At the SevenNet-0 (machine-learned potential) level, K$_{2}$PdF$_{3}$Cl (Amm2, #38) (remark: without LO-TO splitting) shows a top optical phonon of 495 cm-1.
At the MACE-MPA-0 (machine-learned potential) level, Cd2Hg3S4Se (Imm2) (remark: without LO-TO splitting) shows a top optical phonon of 248 cm-1.
According to GGA-PBEsol, UCoSb (F$\bar{4}$3m, #216) (remark: without LO-TO splitting) has a top optical phonon of 171 cm-1.
According to GGA-PBEsol, Mn$_{5}$Hg (Cmmm, #65) (remark: without LO-TO splitting) has a top optical phonon of 317 cm-1.
According to GGA-PBEsol, B2 MgY (remark: without LO-TO splitting) has a top optical phonon of 229 cm-1.
According to rVV10, C$_{8}$H$_{6}$Se$_{2}$ (P2$_{1}$/c, #14) (at a pressure of 6 GPa) (remark: without LO-TO splitting) has a top optical phonon of 3207 cm-1.
At the GGA-PBEsol level, Cu$_{2}$AuIn$_{4}$ (C2/m, #12) (remark: without LO-TO splitting) shows a top optical phonon of 191 cm-1.
According to GGA-PBEsol, NiCo$_{6}$Pt (P$\bar{6}$m2, #187) (remark: without LO-TO splitting) has a top optical phonon of 287 cm-1.
Experimentally, CO2 (alpha-CO2 (cubic), Pa-3) has a highest zone-centre phonon of 2344 cm⁻¹ (film, 65 K, infrared transmission spectroscopy). According to PET-OMAD-S+D3(BJ) (machine-learned potential), CO2 (R-3c) (at 2 GPa) (remark: without LO-TO splitting) has a top optical phonon of 2394 cm-1.
At the HSE level, Cd5Sn3 (P4/mmm) (remark: doubtful: it relaxed to a cell whose proportions differ from the given one's by over 8%; without LO-TO splitting) shows a top optical phonon of 98 cm-1.
According to GGA-PBEsol, a two-dimensional crystal of Bi$_{2}$O$_{2}$ClBr (-1% in-plane biaxial strain) (remark: without LO-TO splitting) has a top optical phonon of 532 cm-1.
At the rVV10 level, C$_{3}$H$_{9}$ISn (P2$_{1}$/m, #11) (remark: without LO-TO splitting) shows a top optical phonon of 3075 cm-1.
According to GFN1-xTB (tight binding), Pb$_{5}$CdSe$_{3}$Te$_{3}$ (P3m1, #156) (remark: without LO-TO splitting) has a top optical phonon of 184 cm-1.
At the GGA-PBEsol level, LaFe2C2 (I4/mmm) (remark: without LO-TO splitting) shows a top optical phonon of 610 cm-1.
According to GGA-PBEsol, ZrIn$_{6}$ (Fm$\bar{3}$m, #225) (remark: without LO-TO splitting) has a top optical phonon of 179 cm-1.
At the PET-OMat-S+D3(BJ) (machine-learned potential) level, CH$_{3}$N$_{3}$O$_{2}$Se (P$\bar{1}$, #2) (at a pressure of 4 GPa) (remark: without LO-TO splitting) shows a top optical phonon of 3142 cm-1.
At the MACE-MPA-0 (machine-learned potential) level, HgFeRh$_{4}$Al$_{2}$ (P4/mmm, #123) (remark: without LO-TO splitting) shows a top optical phonon of 288 cm-1.
At the GFN1-xTB (tight binding) level, Ga4AlAs5 (I-4) (remark: without LO-TO splitting) shows a top optical phonon of 317 cm-1.
At the SevenNet-0 (machine-learned potential) level, TaMn$_{3}$Pd$_{12}$ (P4/mmm, #123) (remark: without LO-TO splitting) shows a top optical phonon of 171 cm-1.
At the EAM (force field) level, Co$_{3}$Cu (Pmmn, #59) (remark: without LO-TO splitting) shows a top optical phonon of 310 cm-1.
According to rev-vdW-DF2, selenium hexafluoride (Im$\bar{3}$m, #229) (at a pressure of 6 GPa) (remark: without LO-TO splitting) has a top optical phonon of 720 cm-1.
According to PET-MAD-S 1.6+D3(BJ) (machine-learned potential), Bi$_{4}$Ga$_{4}$Se$_{8}$TeS$_{3}$ (Pm, #6) (remark: without LO-TO splitting) has a top optical phonon of 418 cm-1.
According to PET-OMat-S (machine-learned potential), Fe$_{2}$PtNi$_{3}$ (P4/mmm, #123) (remark: without LO-TO splitting) has a top optical phonon of 271 cm-1.
According to PET-OMat-S (machine-learned potential), IrPtCuAl3 (Pmm2) (remark: without LO-TO splitting) has a top optical phonon of 403 cm-1.